Calculated properties

| compound | symmetry | system | method | remark | mean atomic volume [A^3/atom] | measured |
|---|---|---|---|---|---|---|
| MgTe | P42/mnm | - | WC | - | 34.9 | MgTe (P63mc): volume 33.00 Å³/atom (diffraction) |
| CuIn3Sb2Se2 | P-4m2 | - | PET-OMAD-S (machine-learned potential) | - | 29.0 | - |
| AsNpTe | P4/nmm | +3% [001] uniaxial strain | BEEF-vdW | - | 26.5 | - |
| Ba4O8RuTi | Cmmm | -1.5% [010] uniaxial strain | DFT-r2SCAN | - | 15.3 | - |
| AuSi2 | I4/mmm | - | SevenNet-0 (machine-learned potential) | doubtful: it relaxed to a cell whose proportions differ from the given one's by over 8% | 16.9 | - |
| Rb2Al2Se3S | P1 | at 1 GPa | DFT-PBEsol | - | 28.5 | - |
| CoSn | C2/m | - | DFT-HSE06 | - | 15.9 | - |
| C6Si4VW | P3m1 | - | DFT-r2SCAN | - | 11.0 | - |
| CaO6RuSr2 | I4/m | -1.6% (001) biaxial strain | HSE12s | - | 13.0 | - |
| ordered GaAs0.375Sb0.625 | R3m | - | DFT-r2SCAN | - | 26.6 | - |
| beta-O | R-3m | - | SevenNet-0+D3(BJ) (machine-learned potential) | doubtful: it relaxed to a cell whose proportions differ from the given one's by over 8% | 19.4 | - |
| SeTe | P1 | +1% [100] uniaxial strain | r2SCAN+D3(BJ) | - | 30.3 | - |